Simulation summary

With PET-MAD-S 1.6+D3(BJ) (machine-learned potential), we obtain for In2AlP3 (indium aluminum phosphide) [P3m1] (under uniaxial strain of +1.6% in the [0001] direction) an average volume per atom of 23.8 Å³/atom. Experimentally, unstrained BAsO4 (I-4) has a volume of 11.26 Å³/atom (diffraction). With PBE+D3(BJ), we obtain for cristobalite-type BAsO4 ((001) plane strained biaxially by -3%) an average volume per atom of 11.1 Å³/atom. Measurements on InSb (F-43m) find a volume of 33.98 Å³/atom (diffraction). Calculations on wurtzite InSb with LDA yield an average volume per atom of 33.7 Å³/atom. With GGA-PBE, we obtain for PbGe [F-43m] an average volume per atom of 34.1 Å³/atom.